Calculated properties

GGA-PBEsol predicts that Hf2ZrVSi4 in Pmm2 has an atomic volume of 16.3 A^3/atom.
r2SCAN+D3(BJ)-ATM predicts that fluorite-type strontium dichloride in Fm-3m has an atomic volume of 28.1 A^3/atom. Measurements on it find a volume of 28.23 Å³/atom (diffraction).
GFN1-xTB (tight binding) predicts that InGaN2 in P-4m2 (+4.5% uniaxial strain along [001]) has an atomic volume of 15.0 A^3/atom.
GGA-PBEsol gives NbWIr6 in P-6m2 (-2% uniaxial strain along [0001]) an atomic volume of 14.3 A^3/atom.
PBE+D3(BJ) gives PtSeTe in P3m1 an atomic volume of 21.8 A^3/atom.
GGA-PBEsol gives rock-salt PbTe in Fm-3m (at 1.5 GPa) an atomic volume of 32.4 A^3/atom. As measured, PbTe (Fm-3m) at ambient pressure has a volume of 29.18 Å³/atom (diffraction).
GGA-PBEsol predicts that Ga6As3PSb2 in P1 (-1.5% biaxial strain in the (001) plane) has an atomic volume of 23.5 A^3/atom.
r2SCAN+D3(BJ) gives ordered Sb2S1.5Te1.5 in C2/m (at 3 GPa) an atomic volume of 27.0 A^3/atom.
PET-OMat-S (machine-learned potential) predicts that MoCu in P4/nmm has an atomic volume of 14.1 A^3/atom.
SevenNet-0+D3(BJ) (machine-learned potential) predicts that titanium orthosilicate (TiSiO4) in F222 has an atomic volume of 16.7 A^3/atom.
r2SCAN+SOC predicts that cubic tantalum(III) nitride has an atomic volume of 10.6 A^3/atom. As measured, TaN (P6/mmm) has a volume of 11.28 Å³/atom (diffraction).
GGA-PBE gives NbSiAs in P4/nmm an atomic volume of 16.3 A^3/atom. In the lab, it shows a volume of 16.04 Å³/atom (diffraction).
r²SCAN predicts that GeSi3C3Sn in Cm (-0.5% biaxial strain in the (100) plane) has an atomic volume of 13.7 A^3/atom.
EAM (force field) gives TiMoAl in F-43m an atomic volume of 21.4 A^3/atom.
GGA-PBEsol predicts that YScN2 in P-3m1 has an atomic volume of 12.7 A^3/atom.
GGA-PBEsol gives ordered Al1.5Ga0.5S3 in R3 (+2.25% uniaxial strain along [0001]) an atomic volume of 17.6 A^3/atom.